Computed values

At the vdW-DF-cx level, 1T-HfS2 in P-3m1 shows a calculated minimum direct band gap of 1.729 eV. At the SevenNet-0 (machine-learned potential) level, the (10-10) surface of NiAs-type PtBi in P63/mmc (15.1 Å film) shows a surface energy γ of 0.46 J m⁻². According to PBEsol, a (110) film of KCl (about 9 Å thick, with Na for the outermost K) has a CBM depth below vacuum of 2.18 eV. According to r2SCAN+rVV10, the (11-20) surface of CrN in P-6m2 (9.4 Å film) has a work function of 4.69 eV. According to PBE, Al4CuRh in I422 (remark: without LO-TO splitting) has a highest phonon wavenumber at q = 0 (without LO–TO splitting) of 339 cm^-1. At the PET-OMat-S+D3(BJ) (machine-learned potential) level, V(Sb)[0] in BiSbN2F2 in C2/c (24-atom cell, from the pure elements) shows a defect formation energy of 7.86 eV. At the PBE level, L12 Pt3Cu shows a theoretical density of 18.24 g/cm^3, an average distance from each atom to its closest neighbor of 2.754 angstrom, a lattice constant a of 3.894 angstrom, a Pt–neighbour distance averaged over the 12 closest atoms of 2.754 angstrom and a Cu–neighbour distance averaged over the 12 closest atoms of 2.754 angstrom. At the PBE level, Mg2GeSiN4 in Pc shows a Mg–neighbour distance averaged over the 4 closest atoms of 2.105 angstrom. According to PET-MAD-S 1.6 (machine-learned potential), Ti(Hf)[0] in TiHfN in Cmmm (24-atom cell, from the pure elements) has a defect formation energy of 0.00 eV. According to PBEsol, V(Ge)[0] in Si2CGe in P-4m2 (32-atom cell) has a DOS within ~0.4 eV of EF of 0.151 states/eV per atom. At the r2SCAN level, CaWO4 in I41/a shows a Voigt–Reuss–Hill shear modulus of 38.49 GPa, an isotropic Young's modulus in the Voigt–Reuss–Hill (VRH) scheme of 100.3 GPa, a single-crystal elastic constant C11 of 152.5 GPa, a single-crystal elastic constant C12 of 66.36 GPa, a single-crystal elastic constant C13 of 48.49 GPa and a single-crystal elastic constant C33 of 135.2 GPa. As measured, it has a shear modulus of 37.23 GPa (tetragonal, 293 K, Hill average of single-crystal elastic constants), a Young's modulus of 96 GPa, a C11 of 146 GPa (tetragonal, single crystal, 298 K), a C12 of 63.501 GPa (single crystal), a C13 of 39.2 GPa (tetragonal, single crystal, 298 K) and a C33 of 132.4 GPa (1.5 K, ultrasound velocities). At the PBEsol level, ordered Sn0.5Ge0.25Si0.25 in Pmm2 shows a lattice constant a of 4.227 angstrom, a b-axis lattice constant of 4.288 angstrom and a c lattice constant of 6.091 angstrom. According to PBE+D3(BJ), a sheet of MoNbS4 in C2/m (1 layer) has a work function of 5.99 eV. According to r2SCAN, the (001) surface of B19 TiPd in Pmma (9.8 Å film) has a work function of 4.01 eV. According to PBEsol, the (001) surface of SnBi in Cmce (13.0 Å film) has an average distance from each atom to its closest neighbor of 3.098 angstrom, a film thickness (nucleus to nucleus) of 11.13 angstrom and a shortest interatomic distance d_min of 3.020 angstrom. At the r2SCAN+D3(BJ) level, the (110) face of antifluorite Mg2Si (9.0 Å film) shows a CBM depth below vacuum of 3.22 eV. According to PBEsol, ordered In0.5Ga0.5Sb in P3m1 (remark: doubtful) has a single-crystal elastic constant C44 of 19.89 GPa, a Poisson's ratio from the Hill-averaged bulk and shear moduli of 0.298, a Vickers hardness (empirical model) of 3.323 GPa, an isotropic aggregate VP of 3.675 km/s, an aggregate shear-wave velocity VS of 1.971 km/s and a Debye temperature from elastic constants of 207.8 K. According to PBE, the (001) face of SrI2 in Pnma (17.0 Å film) has a calculated minimum direct band gap of 2.900 eV. According to r2SCAN+rVV10+SOC, Hf(i)[0] in Hf2SSe2Te in P3m1 (24-atom cell, from the pure elements) (remark: doubtful: it includes the strain energy of another functional's geometry) has a defect formation energy of -0.83 eV. At the MS2 level, the (11-20) face of 2H-SiC (9.2 Å film, hydrogen-capped) shows a valence band maximum below the vacuum level of 5.34 eV. At the PBE level, Pt(i)[0] in Al3Pt2 in P-3m1 (30-atom cell, Al-rich) (remark: doubtful: it includes the strain energy of another functional's geometry) shows a defect formation energy of 2.38 eV. At the r2SCAN+D3(BJ) level, the (100) surface of Sc4O3Se2S in C2 (17.5 Å film) (remark: doubtful: the cells may differ in a second way, such as a distortion that only some of them made, so their differences needn't come from the stated change) shows a valence band maximum below the vacuum level of 4.56 eV. At the PW91 level, PbSn3Co4Nb4 in P-43m shows a CBM effective mass of 1.42 mₑ. According to SCAN, Al2LuY3O9 in P31m (remark: doubtful: it includes the strain energy of another functional's geometry) has an E_mix (ref. YLuO3 and YAlO3, both P3m1) of -75.19 meV/atom.